When CdZn5S3Se3 (No. 8) ((100)-plane biaxial strain: +3%) is calculated with DFT-LDA, the volume is 21.8 Å³ per atom.
When MgSc2GeO6 (P21/c) is calculated with DFT (PBEsol) (remark: doubtful), the hole mass (harmonic mean over directions) is 1.278 m_e.
When CsMn2P2 (No. 139) (ε_biax = +1.6% in the (001) plane, all other strains zero) is calculated with DFT-LDA, the net moment is 0.72 μB per atom.
We ran SevenNet-0 (machine-learned potential) on B1 indium nitride ((001)-plane biaxial strain: -1.5%) (remark: without LO-TO splitting) and found that its top optical phonon is 332 cm⁻¹. As measured, InN (F-43m) has a highest zone-centre phonon of 457 cm⁻¹ (film, Raman scattering).
We ran PET-OMAD-S (machine-learned potential) on CuO (P42/mmc) and found that its lowest optical phonon at the zone centre (negative if imaginary) is 162.4 cm⁻¹.
We ran DFT (PBEsol) on a two-dimensional structure of Sn3PbO4 (ε_yy = +1.6%, other strain components zero, y in-plane and ⊥ shortest lattice vector) (remark: doubtful) and found that its electron affinity is 2.78 eV.
We ran AM05 on ZrW2N3 (No. 139) and found that its computed band gap is 0.00 eV.
When W5Co3Pt2 (No. 123) ([001]–[100] shear strain: +1.5%) is calculated with DFT (PBE), the density of states within about 0.2 eV of the Fermi level is 0.675 states/eV per atom, the energy relative to the unstrained cell is 1.781 meV/atom and the shear stress is 2.672 GPa.
We ran PET-OMAD-S (machine-learned potential) on ordered Sn0.25Ge0.375Si0.375 (No. 156) and found that its volume is 24.4 Å³ per atom.
We ran TPSS on Ga4PAs3 (Pm) and found that its energy of formation is -0.34 eV per atom.
When GeBiSbTe4 (No. 119) is calculated with PET-OMat-S (machine-learned potential), the energy of formation is -0.04 eV per atom.
When a two-dimensional structure of BiSbSeTe2 (uniaxially strained by -3% along a shortest lattice vector) is calculated with HSE06@PBE, the computed smallest direct gap is 1.380 eV.